| compound | space group | case | method | remark | result | observed |
|---|---|---|---|---|---|---|
| Ga4AlSb5 | I-4m2 | neutral Al vacancy, 50-atom cell, from the pure elements | r²SCAN+SOC | doubtful: it includes the strain energy of another functional's geometry | defect formation energy 2.7 eV | - |
| trigonal Sc$_{10}$Sn$_3$Sb$_3$ | #157 | indium at the antimony position, on 1 of 9 sublattice sites | PET-OMat-S (machine-learned potential) | - | energy of substitution 1.1 eV | - |
| orthorhombic BiGaO$_3$ | #54 | - | HSE06 | - | lattice parameter a 5.440 Å; lattice parameter b 5.124 Å; cell parameter along the c axis 10.06 Å | a = 5.416, b = 5.133, c = 9.937 Å (time-of-flight neutron powder diffraction, on the paper's own axes) |
| monoclinic Ga$_2$Te$_5$ | #12 | neutral tellurium-on-gallium antisite, 35-atom supercell, Te-rich conditions | rVV10 | - | defect formation energy 1.0 eV | - |
| monoclinic BiSbIn$_6$S$_{12}$ | #6 | - | r²SCANh | - | calculated electronic band gap 2.4 eV | - |
| orthorhombic Cs$_2$LiAgBrCl$_3$ | #25 | - | HSE06 | doubtful: the cell and its end members may not have kept one structure | formation energy referenced to the P4mm phases of Cs$_2$LiAgBr$_4$ and Cs$_2$LiAgCl$_4$ 5.018 meV atom⁻¹ | - |
| rhombohedral Ti$_2$InN | #160 | (11-20) slab, film thickness 4.6 Å | LDA | - | vacuum work function 3.9 eV | - |
| Fe2NiGa | I4/mmm | (100) surface, 5.2 Å film | PBEsol | - | density of states within about 0.2 eV of the Fermi energy 1.016 states/eV per atom; spin polarisation of the electronic states near the Fermi level -64.10 %; max. atomic spin moment m$_s$ 2.653 μB | - |
| Sc3CoIn | P63/mmc | - | PBEsol | - | V/N 20 Å³/atom | - |
| hexagonal SrCaPd$_4$In$_2$ | #187 | - | r2SCAN | - | lattice parameter a 4.602 Å; cell parameter along the c axis 9.615 Å | - |
| RbSrCl3 | Pnma | (001) surface, 15.2 Å film | r²SCAN+SOC | - | electron affinity 1.6 eV | - |
| Ba2MgP2 | Cmc21 | - | PET-OMat-S (machine-learned potential) | - | G$_{VRH}$ 22.91 GPa; E$_{VRH}$ 56.79 GPa; Poisson's ratio (Voigt–Reuss–Hill average) 0.239; polycrystalline longitudinal sound velocity 4.160 km/s; shear sound speed (polycrystalline) 2.436 km/s; Debye characteristic temperature from elastic data 255.8 K | - |
| monoclinic Li$_3$RuO$_4$ | #13 | neutral oxygen vacancy (next to 4 Li and 2 Ru), supercell size: 32 atoms | GW (G₀W₀@r²SCAN) | - | calculated largest gap near E$_F$ 2.066 eV; calculated gap between the highest occupied and lowest unoccupied levels 2.066 eV | - |
| Rh4Co | R-3m | - | MACE-MPA-0 (machine-learned potential) | - | bulk modulus 263 GPa | - |
| trigonal Ca$_2$SnTe$_3$ | #164 | (11-20) slab, film thickness 13.4 Å | HISS | doubtful: it includes the strain energy of another functional's geometry | specific surface energy 0.5 J m-2 | - |
| SrIrZnSn | R3m | - | MACE-MPA-0 (machine-learned potential) | - | C$_{44}$ 21.25 GPa; Poisson's ratio (Voigt–Reuss–Hill average) 0.319; polycrystalline longitudinal sound velocity 3.368 km/s; shear sound speed (polycrystalline) 1.736 km/s; Debye characteristic temperature from elastic data 198.4 K | - |
| orthorhombic In$_2$S$_3$ | #55 | - | HISS | - | calculated electronic band gap 2.5 eV | In2S3 (β, I41/amd): band gap 2.1 eV (indirect) |
| Co4PtNi2 | R3m | (11-20) surface, 6.4 Å film | LDA | doubtful: it includes the strain energy of another functional's geometry | specific surface energy 3.0 J m-2 | - |
| tetragonal La$_2$Mn$_2$O$_3$Se$_2$ | #139 | (100) slab, film thickness 4.0 Å | r2SCAN | not the ground state | max. atomic spin moment m$_s$ 4.252 μB | - |
| monoclinic CaInO$_2$Cl | #12 | - | optB86b-vdW | - | calculated largest gap near E$_F$ 2.888 eV; calculated gap between the highest occupied and lowest unoccupied levels 2.888 eV | - |
| hcp Au | #194 | substitutional zinc, on 1 of 36 sublattice sites | r2SCAN | doubtful: the k-mesh, or the interpolation on it, may be too coarse | lattice parameter a 2.889 Å; cell parameter along the c axis 4.853 Å | - |
| tetragonal La$_2$Pt$_3$AgSi$_4$ | #115 | neutral silicon vacancy (site 1 of 3), supercell size: 40 atoms | HSE06 | - | density of states within about 0.4 eV of the Fermi energy 0.366 states/eV per atom | - |
| Ru2CoNi2Al5 | P4mm | neutral Co vacancy, 40-atom cell, from the pure elements | r2SCAN | - | defect formation energy 1.2 eV | - |
| Zr3PdNiCuAl3 | P-6 | - | PET-OMat-S (machine-learned potential) | - | V/N 17 Å³/atom | - |